First-principles data

formula; symmetry; system; method; remark; result; experiment
Ga₅IrU; P4/mmm; -; HSE12+SOC; -; density of states within about 0.2 eV of the Fermi level 0.359 states/eV per atom; -
Ga₂In₅Sb₇; R3m; -; DFT-PBEsol; -; formation energy -0.1 eV per atom; -
tetragonal FLaO; P4/nmm; -; PET-OMat-S (machine-learned potential); without LO-TO splitting; highest zone-center phonon 473 cm⁻¹; -
AuCu₂Pd₃Pt₂; C2/m; uniaxial strain ∥ [010]: +3.6%; DFT-r2SCAN; -; "lattice constant a 7.651 Å; lattice constant b 8.079 Å; lattice constant c 5.374 Å; density 14.52 g/cm³; mean distance to the nearest neighbour 2.687 Å; shortest distance from Pd to its first shell of neighbours 2.687 Å"; -
S₄Se₂TiZr₂; P3m1; uniaxial strain ∥ [112̄0]: +1%; rev-vdW-DF2; -; volume 22 Å³ per atom; -
Fe3Ni4; R3; -; MACE-MPA-0 (machine-learned potential); -; lowest optical phonon at the zone centre (negative if imaginary) 142.0 cm⁻¹; -
Li₈Pb; I4/mmm; -; DFT-PBEsol; -; volume 19 Å³ per atom; -
AgCaCl₄; I4/mcm; -; SevenNet-l3i5 (machine-learned potential); -; volume 25 Å³ per atom; -
CeMgNi₂P₂; P3̄m1; -; PET-OMat-S (machine-learned potential); -; formation energy -0.9 eV per atom; -
SeSn₃Te₂; I4/mmm; lattice parameters set to Ge₃SeTe₂ values; DFT-r2SCAN; -; "reflectance at 589 nm 73.36 %; refractive index at 589 nm 3.348; extinction coefficient at 589 nm 5.601; refractive index at 193 nm 1.215; extinction coefficient at 193 nm 2.007"; -
TaW₂; P6₃/mmc; -; EAM (force field); -; volume 18 Å³ per atom; -
ErLiS₂; R3̄m; -; CHGNet 0.3.0 (machine-learned potential); -; volume 20 Å³ per atom; -
NiOS₂Sr; Cmcm; -; DFT-r2SCAN; -; volume 17 Å³ per atom; -
Au₆GdSi₂; P4/mmm; -; DFT-PBEsol; -; magnetic moment 0.8 μB per atom; -
Cr₈Nb; I4/mmm; -; DFT-PBEsol; -; volume 12 Å³ per atom; -
Al₄BrClI₂Se₄; P1; -; LAK; doubtful: it includes the strain energy of another functional's geometry; formation energy -1.1 eV per atom; -
Cd₄S₃Te₃Zn₂; Cm; +0.5% equibiaxial strain in (001); DFT-HSE06; -; "longest distance from S to its first shell of neighbours 2.601 Å; strain normal to the (001) plane -0.387 %"; -
U3O8; Cmmm; +0.75% biaxial strain in the (010) plane; MS1; -; magnetic moment 0.2 μB per atom; -
cubic perovskite PbMoO3; Pm-3m; -; DFT-PBEsol; -; "density 9.287 g/cm³; mean distance to the nearest neighbour 2.152 Å; lattice constant a 3.975 Å; mean distance from the Pb site to its 12 nearest neighbours 2.810 Å"; a = 3.999 Å (neutron powder diffraction at room temperature)
BrCa₂N₂; C2/c; -0.5% equibiaxial strain in (010); DFT-r2SCAN; -; volume 18 Å³ per atom; -
Mo3Co4Ni5; P4/mmm; -0.75% uniaxial strain along [110]; DFT-r2SCAN; -; "lattice constant a 3.545 Å; lattice constant c 10.93 Å; density 9.880 g/cm³; mean distance to the nearest neighbour 2.493 Å; shortest distance from Ni to its first shell of neighbours 2.496 Å; longest distance from Ni to its first shell of neighbours 2.596 Å"; -
Ru₆Si₅W; Cmmm; -; DFT-HSE06; -; formation energy -0.6 eV per atom; -
B₂Fe₂Mn; P4/mbm; -; PBEsol+DMFT; -; "largest lasting moment of a d shell in the paramagnet 1.533 μB; largest instantaneous moment of a d shell 2.435 μB; mass enhancement of the quasiparticles 2.874"; -
2H-MoTe2; P63/mmc; +1.5% biaxial strain in the (11-20) plane; r²SCAN+rVV10; doubtful; electron effective mass 0.55 electron masses; -